Simulation summary

| formula | space group | system | functional | result | measured |
|---|---|---|---|---|---|
| Cd2SnSiP4 | I-4 | (121) surface | r2SCAN+rVV10 | surface energy 0.95 J/m2 | - |
| SrNiGe3(103) surface | I4mm | treated as non-magnetic | DFT (r2SCAN) | surface energy 0.93 J/m2 | - |
| PtSi3P2 | P1 | - | evGW0 | calculated band gap 1.13 eV | - |
| barium cobalt niobate (Ba3CoNb2O9) | P-3m1 | - | DFT (r2SCAN) | net spin moment 0.00 μ_B/atom | saturation moment per atom 0.1 μB (powder, in a saturating field, 0.5 K, SQUID magnetometry) |
| cubic BZO | - | neutral oxygen vacancy defect, oxygen chemical potential at its upper limit | DFT (r2SCAN) | ΔEf 7.01 eV | - |
| Cr36Al18C18O | P-6m2 | treated as non-magnetic | DFT (r2SCAN) | D_calc 5.44 g/cm3; cohesive energy 4.63 eV atom⁻¹; density of states at the Fermi level 0.659 per eV per atom | - |
| V8N(001) surface | P42/mnm | - | DFT (r2SCAN) | surface energy 3.06 J/m2 | - |
| ThP2S6 | P42/m | - | hybrid DFT (HSE06) | calculated smallest valence-to-conduction band separation at the same k-point 3.62 eV; calculated band gap including spin-orbit coupling 3.47 eV | - |
| monoclinic titanium(IV) bromide | - | - | DFT (r2SCAN) | optical dielectric constant calculated with r2SCAN 3.44 | - |
| Fe2CoSn | F-43m | dilute Bi solute | DFT (r2SCAN) | solution energy of Bi 1.44 eV; E_sol(Bi) at the solubility limit 1.44 eV; change in supercell volume due to one Bi atom 4.0 Å^3 | - |
| LiSmS2 | I41/amd | - | DFT (r2SCAN) | G 34 GPa; Young's modulus 85 GPa | - |
| Pd4Cu5Al | P-1 | - | r2SCAN+rVV10 | G 57 GPa; Young's modulus 155 GPa | - |
| RbY(SeO4)2 | I-4 | - | DFT (r2SCAN) | D_calc 4.71 g/cm3; energy relative to the most stable decomposition products 111 meV atom⁻¹; cohesive energy 4.31 eV atom⁻¹ | - |
| KCd4Ga5S12(01-1) surface | P1 | - | r2SCAN+rVV10 | surface energy 0.58 J/m2 | - |
| Tm5MgIn3(10-10) surface | P63/mcm | - | DFT (r2SCAN) | surface energy 1.09 J/m2 | - |
| wolframite indium orthotantalate | - | - | DFT (r2SCAN) | static εr 17.1 | - |